Simulation summary

crystal, symmetry, system, theory, remark, result, experiment
delta-TaN, Fm-3m, -, rSCAN, -, ⟨vF⟩ 10.36 10⁵ m/s, -
SnTaSe2S2, -, atomically thin sheet, LDA, -, work function 5.46 eV, -
ReMo3S8, Imm2, -1.2% axial strain in the [100] direction, PBE+D3(BJ), -, largest Mo–ligand distance in the first coordination shell 2.443 Å; average transverse strain 0.262 %, -
Ge3SiO8, P2/m, -, r²SCAN, -, mean atomic volume 8.9 Å³ per atom, -
Fe4GeSi3, R3, +1% isotropic strain within the (0001) plane, GGA-PBE, doubtful: the gap is so narrow that the bands may be crossed or inverted, calculated band gap 0.11 eV, -
hexagonal close-packed Lu, -, -, GGA-PBE, -, mean atomic volume 29.4 Å³ per atom, volume = 29.69 Å³/atom (diffraction)
Ni3Co, R-3m, -, EAM (force field), without LO-TO splitting, highest Γ-point phonon frequency 309 cm^-1, -
Mo3WS8, P-6m2, +2% isotropic strain within the (0001) plane, GFN1-xTB (tight binding), doubtful: it relaxed to a cell whose proportions differ from the given one's by over 8%, mean atomic volume 18.2 Å³ per atom, -
ZrBeSi, P63/mmc, -, SCAN, -, lowest Γ-point phonon frequency excluding acoustic modes (imaginary reported as negative) 180.9 cm^-1, -
AlScBN3, P3m1, -, PET-OMAD-S (machine-learned potential), -, lowest Γ-point phonon frequency excluding acoustic modes (imaginary reported as negative) 40.62 cm^-1, -
cubic PbTiO3, Pm-3m, -, RPBE, -, mean atomic volume 12.8 Å³ per atom, "PbTiO3 (P4mm): volume = 12.66 Å³/atom (90 K, diffraction)"
VOCl, -, "sheet, +2% biaxial strain in its plane", r²SCAN, -, electron affinity (EA) 5.62 eV, -